First-principles data

Task: estimate the GW (G0W0 from r2SCAN) result for BBr2O3RbZn2 (R32).
Answer: calculated bandgap energy 6.76 eV
Experimentally, it has an optical gap of 5.79 eV (UV absorption edge).

Task: estimate the DFT-r2SCAN result for Fe3NiZr2 (R-3m).
Answer: bulk modulus B 143 GPa